DFT results

formula	symmetry	system	functional	net moment [μB/atom]	experiment
Co2Sn	P63/mmc	at 6 GPa	GGA-PBEsol	0.36	Co2Sn (P63/mmc) at ambient pressure: saturation moment per atom 0.2667 μB (polycrystal, 10 K, magnetometry)